r²SCAN, corrected for spin-orbit coupling predicts that S4 Ta1 Tl3 in I4̄3m, #217 has a formation enthalpy of -0.76 eV per atom.
As measured, O29 W10 (P2/m) has a formation enthalpy of -16200 kJ/mol for W20O58 (monoclinic). optB86b-vdW predicts that O29 W10 in P2/m, #10 has a formation enthalpy of -2.28 eV per atom.
Experimentally, BiOCl (P4/nmm) has a formation enthalpy of -369 kJ/mol (tetragonal). vdW-DF3-opt2 predicts that tetragonal BiOCl in P4/nmm has a formation enthalpy of -1.47 eV per atom.
When CeS (Fm-3m) is measured, the formation enthalpy is -456.5 kJ/mol (cubic, 298 K). optB86b-vdW predicts that rocksalt CeS has a formation enthalpy of -2.12 eV per atom.
r²SCANh gives Eu1 Pd2 Si2 in I4/mmm, #139 a formation enthalpy of -0.85 eV per atom.
optB86b-vdW predicts that In1 K1 S2 in C2/c, #15 has a formation enthalpy of -1.01 eV per atom.
r²SCAN+rVV10, corrected for spin-orbit coupling predicts that Cs1 In1 Te2 in C2/c, #15 has a formation enthalpy of -0.91 eV per atom.
When Pd2Ga (Pnma) is measured, the formation enthalpy is -193 kJ/mol, or -0.667 eV per atom (give or take 0.021, by high-temperature direct synthesis calorimetry). r²SCAN-L gives Pd2Ga in Pnma a formation enthalpy of -0.60 eV per atom.